Ni2SiO4 [Fd-3m], +2% biaxial strain in the (001) plane by r2SCAN -> average volume per atom 9.5 Å³ per atom; vs experiment: unstrained Ni2SiO4 (Fd-3m): volume = 9.30 Å³/atom (296 K, diffraction)
ytterbium(II) chloride [P-3m1, No. 164] by DD-RSH-CAM (remark: 4f levels left out) -> calculated E_g 8.12 eV